DFT results

| crystal | symmetry | system | functional | result | experiment |
|---|---|---|---|---|---|
| TaW | Cmmm | - | LDA | calculated band gap 0.0 eV | - |
| monoclinic In$_{2}$Hf$_{2}$O$_{7}$ | No. 12 | - | PBE | effective mass of electrons 0.47 mₑ | - |
| tetragonal Li$_{4}$NbO$_{4}$ | No. 87 | +1% equibiaxial strain in (001) | PBEsol | out-of-plane strain ε$_{⊥}$ for the (001) orientation -0.814 % | - |
| tetragonal HgGa$_{2}$S$_{4}$ | No. 82 | in the MnGa$_{2}$S$_{4}$ lattice | PBEsol | calculated band gap 1.7 eV | HgGa2S4 (I-4): band gap 3.0 eV (extrapolated to 0 K, by photoluminescence excitation, on a single crystal) |
| tetragonal BaEu$_{3}$I$_{8}$ | No. 139 | - | PBE+U | formation energy -1.9 eV/atom | - |
| rhombohedral HgPbSeTe | No. 160 | - | PET-MAD-S 1.6 (machine-learned potential) | C11 39.44 GPa; C12 31.62 GPa; C13 28.13 GPa; C33 38.73 GPa; C44 -3.59 GPa | - |
| Au | - | - | r2SCAN | B$_{0}$ 154 GPa | bulk modulus 173.2 GPa (298 K, isothermal) |
| Mg | Im-3m | - | SevenNet-0 (machine-learned potential) | volume 23 Å^3/atom | Mg (P63/mmc): volume 23.24 Å³/atom (diffraction) |
| tetragonal Cu$_{6}$InSn | No. 123 | +0.5% equibiaxial strain in (001) | PBE | volume 15 Å^3/atom | - |
| trigonal In$_{3}$P$_{2}$As | No. 156 | - | HSE06 | calculated band gap 0.7 eV | - |
| Sn$_{2}$Ge$_{2}$P$_{2}$IBr | - | two-dimensional crystal, ε$_{biax}$ = -1.5% in plane | r2SCAN | calculated lowest direct band-gap energy E$_{dir}$ 1.179 eV | - |
| orthorhombic WCoIr | No. 74 | - | r2SCAN | average DOS within approximately ±0.2 eV of the Fermi level 0.937 states/eV per atom; spin polarisation in the vicinity of the Fermi level -27.51 %; max. atomic spin moment m$_{s}$ 1.504 Bohr magnetons | - |
| orthorhombic GeS | No. 62 | - | rev-vdW-DF2 | volume 21 Å^3/atom | volume 20.48 Å³/atom (diffraction) |
| orthorhombic Pb$_{2}$TiSnO$_{6}$ | No. 25 | 6 GPa | PBEsol | volume 13 Å^3/atom | - |
| AlSb | - | - | RPBE+D3 | calculated lowest direct band-gap energy E$_{dir}$ 1.514 eV | smallest direct gap 2.3 eV (zincblende, 0 K, at zone centre) |
| Sr2HfRuO6 | P4/mmm | - | MS2 | average DOS within approximately ±0.2 eV of the Fermi level 0.458 states/eV per atom | - |